Computed values

## CuBO2 (I-42d), (110) facet, 15.2 Å slab
DFT-PBEsol results
electron affinity χ: 3.82 eV

## ordered HfS1.5Se0.5 (Pm), two-dimensional crystal, 3-layer
r²SCAN+D3(BJ) results
electron affinity χ: 5.16 eV

## LaBr3, thin (0001)-oriented layer, t ≈ 11 Å, outermost Br atoms replaced with Cl
DFT-HSE06 results
electron affinity χ: 2.46 eV

## AgBiSF2 (Cmcm), (100) surface, 7.6 Å film
DFT-HSE06 results
electron affinity χ: 2.98 eV

## SrGaAlSe4 (P4/nbm), (101) facet, 4.8 Å slab
HSE12 results
electron affinity χ: 2.84 eV

## SrHSBr (P63mc), (11-20) surface, 7.0 Å film
DFT-HSE06 results
electron affinity χ: 1.80 eV

## FeNb2O6 (C2/m), (001) surface, 17.9 Å film
DFT-HSE06 results
electron affinity χ: 2.18 eV

## Pb4CdTe5 (C2/m), (100) facet, 3.9 Å slab
DFT-r2SCAN results
electron affinity χ: 4.31 eV

## Ca2MnBr6 (C2/m), two-dimensional crystal, 2-layer
DFT (LDA) results
electron affinity χ: 4.55 eV

## BaGeP2 (I-42d), (110) surface, 10.2 Å film
DFT-PBEsol results
electron affinity χ: 3.12 eV

## YSeF (P63/mmc), (11-20) surface, 3.9 Å film
vdW-DF2 results
electron affinity χ: 5.14 eV

## CdHg2STe2 (Imm2), (100) facet, 8.9 Å slab
SCAN+rVV10 results
electron affinity χ: 4.72 eV

## ZnBi2F12, two-dimensional crystal
DFT-r2SCAN results
electron affinity χ: 7.84 eV

## Sn2S3 (P21/m), two-dimensional crystal, 2-layer
r²SCAN+rVV10 results
electron affinity χ: 4.68 eV
measured: Sn2S3 (Pnma): electron affinity = 3.56 eV (single crystal, 300 K, XPS and IPES)

## ordered Hg0.8Zn0.2S (I-4m2), (100) facet, 6.1 Å slab
DFT (LDA) results
electron affinity χ: 4.50 eV

## PtNiS4 (P2/m), sheet, 1 layer
rMS-RPBEl results
electron affinity χ: 5.19 eV

## Mg2Cd3S4Se (Imm2), (100) facet, 8.2 Å slab
HSE03 results
electron affinity χ: 3.74 eV

## Pb3SnSe4, (110) film, about 12 Å thick ({100} on the underlying cubic axes), with Zn for the outermost Sn
DFT-HSE06 results
electron affinity χ: 3.34 eV

## Rb4GaI5 (I4), (100) facet, 11.2 Å slab
DFT-PBEsol results
electron affinity χ: 1.71 eV

## ordered Cd0.8Zn0.2O (R3m), (11-20) facet, 5.2 Å slab
DFT-PBEsol results
electron affinity χ: 4.74 eV

## RuSeTe (P21/c), (001) facet, 12.3 Å slab
MGGAC results
electron affinity χ: 4.07 eV

## Ta2RuNiSi2 (R3m), (11-20) facet, 4.1 Å slab
DFT-r2SCAN results
electron affinity χ: 4.26 eV

## 3R-InSe, two-dimensional crystal, 3-layer
r²SCAN+D3(BJ) results
electron affinity χ: 4.50 eV
measured: InSe (layered, R3m): electron affinity = 4.45 eV (few layers)

## ThSe2Cl2 (C2/m), two-dimensional crystal, 3-layer
r²SCAN+rVV10 results
electron affinity χ: 4.47 eV

## ordered AlP0.6As0.4, thin (010)-oriented layer, parent-cubic {110} orientation, thickness of about 8 Å, with replacement of the outermost arsenic by nitrogen
DFT-PBEsol results
electron affinity χ: 3.96 eV

## InAl2BAs4 (R3m), (11-20) facet, 9.8 Å slab
DFT (LDA) results
electron affinity χ: 4.35 eV

## SrZnBiH (P3m1), (11-20) surface, 13.5 Å film
DFT-HSE06 results
electron affinity χ: 2.77 eV

## Bi2STeI2, neutral sulfur on the tellurium site in a sheet, simulation box of 36 atoms
r²SCAN+D4 results
remark: doubtful
electron affinity χ: 4.65 eV

## BaCrO4 (Cmcm), (001) facet, 4.0 Å slab
optB88-vdW results
electron affinity χ: 3.46 eV

## AgInHfS3 (Cmcm), (010) facet, 22.5 Å slab
DFT-r2SCAN results
electron affinity χ: 4.47 eV

## MgCd2Hg2Te5 (Imm2), (100) facet, 9.2 Å slab
DFT (LDA) results
electron affinity χ: 4.38 eV

## BiSbTe3 (Pmn21), sheet, 1 layer
TM results
electron affinity χ: 4.08 eV